DFT results

YCuSn2 [Cmcm] by DFT-r2SCAN => density 7.11 g/cm³, energy above competing phases 116 meV/atom, cohesive energy 4.03 eV/atom, states at Fermi level 0.31 per eV per atom
Hg3TeS2 [Cc] by r²SCAN+rVV10 => elongation of the equilibrium shape 1.08, flatness of the equilibrium shape 1.07, share of the equilibrium shape on its main form of face 30 %, mean surface energy of the equilibrium shape 0.308 J/m², formation energy of a 5 nm particle -0.100 eV per atom, sphericity of the equilibrium shape 0.91
NiCu₈ [I4/mmm], (411) face, no spin by DFT-r2SCAN => surface energy 1.83 J/m2
Ba₃SrMg₂Si₄O₁₄ [Cm] by DFT-r2SCAN => magnetic moment 0.00 μB/atom
Y₂SiTe [I4₁/amd] by r²SCAN+rVV10 => calculated band gap 0.00 eV
ScHf15N8 [Imm2], dilute Sc solute by DFT-r2SCAN => heat of solution of the dopant -0.12 eV, heat of solution of the dopant at saturation 0.56 eV, change of volume by one atom of the dopant 0.1 Å³, binding energy of the dopant with a vacancy -0.16 eV
rock-salt AgF [Fm3̄m], no spin by DFT-r2SCAN => volume 14.9 Å³/atom [observed: AgF (Fm-3m): volume 14.89 Å³/atom (diffraction)]
CrB-type NbB, (111) face by DFT-r2SCAN => surface energy 3.14 J/m2
Rb₂NiO₂ [I4/mmm], (110) face by r²SCAN+U => adsorption energy of H on an anion -0.39 eV
Rh₃BiH [Pm3̄m], (221) face by DFT-r2SCAN => work function 4.33 eV
Mg₃₀CdZnO₃₂ [P4/mmm] by DFT-r2SCAN => shear modulus 127 GPa, Young's modulus 303 GPa
Mn₃Ir₅ [Cmmm] by DFT-r2SCAN => energy of the cheapest swap of two unlike atoms -0.07 eV
YCoGe [Pnma] by r²SCAN+rVV10 => surface energy of the lowest termination of the easiest face 1.33 J/m²
Bi2OSe2 [P4/nmm] by r²SCAN+rVV10 => magnetic moment 0.00 μB/atom
SrCaSi [Pnma] by G0W0 with the Wannier-Mott model (from r²SCAN) (remark: with the binding by the Wannier-Mott model) => calculated optical gap by G0W0 and the Bethe-Salpeter equation 0.99 eV, energy of the lowest direct exciton by G0W0 and the Bethe-Salpeter equation 1.01 eV
K2Ag2GeS4 [Fddd], neutral Ag vacancy, Ag-rich by DFT-r2SCAN => formation energy 1.17 eV
TaNb₆Ga [Pm3̄], (210) face by DFT-r2SCAN => work function 3.82 eV
SrTi₂Nb₂O₆ [P4/mmm] by r²SCAN+U => density 5.74 g/cm³, energy above competing phases 51 meV/atom, states at Fermi level 0.15 per eV per atom
Mg₂ZnP₂ [P3m1], (112̄0) face by DFT-r2SCAN => surface energy 0.88 J/m2
Nb₃Se₂ [I4/mmm] by r²SCAN+D4 => exfoliation energy 22.13 meV/Å²
Cu3NbSe2S2 [Cmm2] by DFT-r2SCAN => volume 21.6 Å³/atom
InSbSi₂Te₆ [R3] by r²SCAN+rVV10 => magnetic moment 0.00 μB/atom
BaSrInNbO₆ [F4̄3m] by DFT-HSE06 => calculated least direct gap 5.32 eV, calculated band gap with spin-orbit coupling 5.25 eV, density 6.31 g/cm³, energy above competing phases 22 meV/atom
LaRhAs [I4₁md] by DFT-r2SCAN => bulk modulus 113 GPa